Q: What does MACE-MPA-0 (machine-learned potential) give for Pb2ZrSnO6 [Pmm2]?
A: The formation energy is -2.05 eV/atom.

Task: estimate the DFT (PBE) result for RhCo [P-3m1].
Answer: formation energy 0.05 eV/atom

Q: What does SevenNet-l3i5 (machine-learned potential) give for Fe3CoNi8 [Pmmm]?
A: The formation energy is -0.08 eV/atom.

Q: What does PBE+D3(BJ) give for RuSe2 [P6_3/mmc]?
A: The formation energy is -0.12 eV/atom.
Measurements on RuSe2 (Pa-3) find a formation enthalpy of -160 kJ/mol (at 298 K, from decomposition pressures).

Task: estimate the rSCAN result for GeC5 [P3m1] (remark: doubtful: it includes the strain energy of another functional's geometry).
Answer: formation energy 0.78 eV/atom

Q: What does SevenNet-0 (machine-learned potential) give for MgZnO2 [Cm]?
A: The formation energy is -2.07 eV/atom.

Q: What does r2SCAN meta-GGA give for HfVO4 [P-4m2]?
A: The formation energy is -3.10 eV/atom.

Q: What does DFT (PBE) give for SmAuSi [P4/nmm]?
A: The formation energy is -0.55 eV/atom.